crystal  symmetry  case  theory  remark  calculated minimum vertical band gap [eV]  measured
Ga3Te2Se  -  sheet, +3% biaxial strain in its plane  PBE0@PBE  -  2.476  -
Mg<sub>3</sub>CdZn<sub>4</sub>O<sub>8</sub> (magnesium cadmium zinc oxide)  Pm, monoclinic  -  PBE0@PBE  -  3.658  -
antifluorite Be<sub>2</sub>C  -  +0.8% biaxial strain in the (110) plane  HSE06@PBE  -  4.903  -
Al<sub>3</sub>PAs<sub>2</sub>  P3m1, trigonal  +1% biaxial strain in the (0001) plane, other dimensions held  PBE0  -  3.530  -
Ga4Al3As7  Cm  Cm order with 48% unlike pairs  HSE06@PBE  -  1.812  -
HfTiO<sub>4</sub> (hafnium titanium oxide)  Pc, monoclinic  +0.5% biaxial strain in the (001) plane  PBE  -  2.866  -
Na<sub>2</sub>HCl  R-3m, rhombohedral  -0.8% biaxial strain in the (0001) plane  PBE  -  4.197  -
SnSb<sub>2</sub>Te<sub>4</sub>  -  2D sheet  LDA  -  0.732  -
NaSi<sub>2</sub>N<sub>3</sub>  Cmc2<sub>1</sub>, orthorhombic  -0.8% uniaxial strain along [010]  HSE06  -  5.846  -
Ba2H3NO6  P-62m  on the lattice of Sr2H3NO6  HSE06  -  3.724  -
zinc-blende BP  -  -  HSEsol  -  4.351  BP (F-43m): smallest direct gap 4.25 eV (film, photo- and electroreflectance)
TiGeSi<sub>2</sub>O<sub>8</sub>  P3m1, trigonal  -  AM05  -  4.563  -
TiO2-II  Pbcn  -  PBE  -  2.647  TiO2 (anatase, I41/amd): smallest direct gap 3.5 eV
Cs<sub>2</sub>Sn<sub>2</sub>Cl<sub>3</sub>Br<sub>3</sub>  P-4m2, tetragonal  +1.2% uniaxial strain along [100]  HSE06@PBE  -  1.413  unstrained CsSnCl1.5Br1.5 (alloy, Pm-3m): band gap 2.26 eV (diffuse reflectance)
RbO<sub>4</sub>Cl  Cmcm, orthorhombic  -  PBEsol  -  5.712  -
Ge<sub>3</sub>Si<sub>3</sub>N<sub>8</sub>  Imm2, orthorhombic  -  HSE06@PBE  -  3.519  -
Nb2O5  I4/mmm  -  GW (G0W0@PBE)  -  2.194  Nb2O5 (orthorhombic, Pbam): band gap 3.5 eV
CaSn<sub>2</sub>ZnO<sub>4</sub> (calcium tin zinc oxide)  P4mm, tetragonal  at 2 GPa  optB86b-vdW  -  1.810  -
Hf2 S2 Se1 Te1  -  2D sheet  LDA  -  0.624  -
SnSiO<sub>4</sub>  Cmmm, orthorhombic  -  GW (G0W0@PBE)  -  3.615  -
Mo<sub>2</sub>Se<sub>3</sub>Te  P3m1, trigonal  -0.8% biaxial strain in the (0001) plane  HSE06@PBE  -  1.717  Mo2Se3Te (alloy, P63/mmc): optical gap 1.42 eV (1 layer, photoluminescence peak)
Ge<sub>2</sub>SnMgO<sub>4</sub>  P4mm, tetragonal  -  HSE06@PBE  -  2.615  -
InP (indium phosphide)  -  -  LDA  -  0.511  band gap 1.35 eV (cubic (-43m))
SrBiS<sub>2</sub>F  P4/nmm, tetragonal  -  PBE0@PBE  doubtful: the k-points may have missed a band edge, or a crossing of bands  1.850  optical gap 1.07 eV (at an unstated temperature, by optical absorption, on a powder)
CaCdCo4O8  F-43m  -  HSE06  -  3.683  -
BiIn<sub>2</sub>GaSe<sub>6</sub> (bismuth indium gallium selenide)  R3, rhombohedral  +5.4% shear strain between [11-20] and [0001]  PBE+D3(BJ)  -  0.884  -
In<sub>2</sub>O<sub>3</sub> (indium oxide)  C2/m, monoclinic  -  HSE06@PBE  -  2.494  In2O3 (Ia-3): band gap 2.6 eV
Cs<sub>3</sub>Rb<sub>3</sub>O<sub>2</sub>Br<sub>2</sub>  Fmmm, orthorhombic  +3% biaxial strain in the (001) plane, other dimensions held  PBE  -  0.147  -
GaAl2PAs2  P3m1  at 3 GPa  HSE06@PBE  -  2.440  -
AuLiTe<sub>4</sub> (gold lithium telluride)  P2/c, monoclinic  -  r²SCAN  -  0.835  -
CoSBr  -  sheet  r²SCAN  -  0.201  -
Sb2STe2  R3m  -0.5% biaxial strain in the (0001) plane  LDA (VWN)  -  0.485  -